Computed values

α-MoSi$_2$; r²SCAN; mean free path above which phonons carry half of the heat at 300 K (Boltzmann transport, r²SCAN): 44.4 nm; four-phonon scattering fraction for heat-carrying modes at 300 K from the Boltzmann transport equation with r2SCAN: 7.0 %; κ$_L$(isotopically pure)/κ$_L$(natural) − 1 (r2SCAN, 300 K): 35.9 %
Pb$_3$GeS$_4$ (Pm); r²SCAN; clamped-ion dielectric permittivity ε(∞): 10.67; lowest optical phonon frequency ω$_{opt}$(Γ): 23 cm^-1; top of the phonon spectrum at Γ with the LO–TO correction applied: 312 cm^-1; average frequency ω$_{avg}$ of the polar lattice vibrations: 97 cm^-1
Hg$_2$ZnTe$_2$Se (Imm2); HSE06 with spin-orbit coupling; CBM spin splitting (HSE06): 5 meV; CBM k-linear spin-splitting strength (HSE06+SOC): 1.06 eV Å; proportion of Rashba-type spin texture at the CB edge calculated with HSE06: 22 %; proportion of conduction band edge spin polarization along one axis, HSE06 hybrid functional: 92 %; overall single-axis fraction of the CBM spin texture (HSE06): 91 %; valley splitting at the valence band maximum (HSE06): 0.000 meV
ordered HfTe$_{0.5}$Se$_{1.5}$ (Pm); r²SCAN; formation enthalpy: -1.43 eV per atom
TlSbP$_2$S$_6$ (P2$_1$); r²SCAN; calculated minimum direct energy gap: 2.39 eV [experiment: band gap = 2.34 eV (powder, diffuse reflectance)]
WO$_3$ (P2$_1$/c); r²SCAN; volume: 13.3 Å³/atom [experiment: WO3 (P4/nmm): volume = 13.83 Å³/atom (diffraction)]
LiMg (Fd-3m); r²SCAN; ρ: 1.23 g/cm3; energy relative to the most stable decomposition products: 21 meV atom⁻¹; cohesive energy E$_c$: 1.68 eV per atom; density of states at the Fermi energy: 0.39 per eV per atom
ordered PbZr$_{0.5}$Ti$_{0.5}$O$_3$ (I4mm); DD-RSH-CAM with spin-orbit coupling; calculated band gap E$_g$: 3.54 eV
Tl4RuF6 (R-3c); HSE06; HSE06 maximum zone-center phonon frequency without the non-analytical term correction: 402 cm^-1; IR intensity of the strongest mode (HSE06): 598 km/mol per formula unit; total IR intensity per unit volume (HSE06): 10.30 km/mol per Å³; strongest IR line intensity normalized to the sum of all IR intensities, calculated with HSE06: 26 %; ν (strongest IR line, HSE06): 366 cm^-1
CsAuSiTe$_3$ (P2$_1$3); HSE06; calculated minimum direct energy gap: 1.93 eV
MgHfZrN$_3$ (Imm2); r²SCAN; ρ: 8.15 g/cm3; energy relative to the most stable decomposition products: 29 meV atom⁻¹; cohesive energy E$_c$: 6.43 eV per atom; density of states at the Fermi energy: 0.19 per eV per atom
ZnB₂S₄ (I-4); G0W0 with spin-orbit coupling; calculated band gap E$_g$: 4.11 eV
Dy3Er3Pb2B2 (R-3m); r2SCAN, with independent particles; k$_{film}$(365 nm): 3.16; thin-film refractive index (n) at λ = 365 nm: 3.40
YCo4Ga (Cmmm); revTPSS; formation enthalpy: -0.23 eV per atom
HfTi$_2$Nb$_4$Mo (R3m); r²SCAN; formation enthalpy: 0.00 eV per atom
NbO2 (C2/m); r2SCAN+rVV10; formation enthalpy: -2.85 eV per atom [experiment: NbO2 (I): formation enthalpy = -2.7464 eV/atom (single crystal, 298.15 K, oxygen bomb calorimetry)]